Simulation summary

At the r2SCAN+rVV10 level, Pb4Sb2S5Te2 (#166) (-2.4% [1-100] uniaxial strain) shows a lattice parameter along the a axis of 4.117 angstrom, a cell parameter along the c axis of 71.91 angstrom, a crystallographic density Dx of 6.917 g/cm^3, an avg. NN distance rNN of 2.938 angstrom, a d_min(Sb–first shell) of 2.908 angstrom and a maximum distance from Sb to its first-shell neighbors of 2.966 angstrom.
According to GGA-PBEsol, Cs2AgInF6 (#225) (constrained to the Cs2NaInF6 lattice) has a ν_VRH of 0.377, a speed of sound (longitudinal, polycrystalline) of 3.813 km s⁻¹, a transverse sound velocity vt of the polycrystalline aggregate of 1.695 km s⁻¹ and an elastic Debye temperature θD of 219.6 K.
At the r2SCAN meta-GGA level, Hf2SnSiO8 (#71) shows a computed energy band gap of 3.4 eV.
According to SevenNet-l3i5 (machine-learned potential), Mg3CdZn2O6 (P3m1) has a min. optical phonon freq. at Γ (imag. as negative) of 45.72 cm⁻¹.
According to MACE-MPA-0 (machine-learned potential), YIn2GaAs4 (#25) (remark: without LO-TO splitting) has a maximum zone-center phonon frequency (no LO-TO splitting) of 179 cm⁻¹.
At the DFT-LDA level, ordered Sn1.5Si0.5C (#8) shows a computed energy band gap of 0.0 eV.
According to r2SCAN meta-GGA, HGaO2 (#58) (remark: doubtful: it includes the strain energy of another functional's geometry) has a relative energy vs. the Pmn21 polymorph of 13.28 meV per atom.
According to PET-MAD-S 1.6 (machine-learned potential), LaIr3Si2 (#191) ((0001)-plane biaxial strain: -2%) has an E(ε) − E(0) of 14.02 meV per atom and an average in-plane stress (tensile positive) of -6.839 GPa.
At the GGA-PBE level, Al5GaAs6 (#157) shows a V/N of 24 Å^3/atom.
According to PBE0, AlBN2 (Pmm2) (at 1.5 GPa) has a computed energy band gap of 4.4 eV.
According to GGA-PBE, Fe2CoPdNi4 (#12) (+0.75% [010] uniaxial strain) has a maximum distance from Pd to its first-shell neighbors of 2.573 angstrom and an average lateral strain of -0.277 %.
At the rigid-ion Morse (force field) level, GeTi3O8 (#149) (remark: doubtful) shows a min. optical phonon freq. at Γ (imag. as negative) of 12.38 cm⁻¹.
According to LAK, PbSiCSn (R3m) has a density of states within about 0.2 eV of the Fermi energy of 0.291 states/eV per atom.
At the GGA-PBEsol level, MgTaNbO6 (#102) shows a V/N of 11 Å^3/atom.
According to DFT-LDA, ordered InP0.5Sb0.5 (#115) has a min. optical phonon freq. at Γ (imag. as negative) of 30.40 cm⁻¹.
At the PBE+rVV10L level, ZnSiAsSb (#160) ((0001)-plane biaxial strain: +1%) shows a density of states within about 0.2 eV of the Fermi energy of 0.334 states/eV per atom and a mean magnitude of the group velocity on the Fermi surface of 4.293 10⁵ m/s.
According to GGA-PBE, WCrO6 (#123) (remark: doubtful) has a density of states within about 0.2 eV of the Fermi energy of 0.446 states/eV per atom and a maximum local spin moment of 0.000 Bohr magnetons.
Experimentally, RbH (Fm-3m) has a bulk modulus of 10 GPa (powder, high-pressure X-ray diffraction). At the r2SCAN meta-GGA level, NaCl-type RbH shows a bulk elastic modulus of 12 GPa.
At the GGA-PBEsol level, Zr3N4 (Fd-3m) shows a ν_VRH of 0.328, a speed of sound (longitudinal, polycrystalline) of 7.509 km s⁻¹, a transverse sound velocity vt of the polycrystalline aggregate of 3.799 km s⁻¹ and an elastic Debye temperature θD of 533.8 K.
At the GGA-PBE level, Er2PrCo2Ge2 (#57) shows a lattice parameter along the a axis of 5.613 angstrom, a unit-cell parameter b of 7.765 angstrom and a cell parameter along the c axis of 12.79 angstrom.
According to GGA-PBEsol, TiWSi4 (#22) has a V/N of 14 Å^3/atom.
According to GGA-PBEsol, Ca2NCl (R-3m) (-2% uniaxial strain along [0001]) has an average lateral strain of 0.380 %.
At the GGA-PBEsol level, delafossite CuRhO2 (-1.6% [1-100] uniaxial strain) (remark: doubtful) shows a direction-averaged hole mass mh (harmonic mean) of 1.861 m_0.
At the GGA-PBE level, BaSrNI (R3m) shows a min. optical phonon freq. at Γ (imag. as negative) of 54.61 cm⁻¹.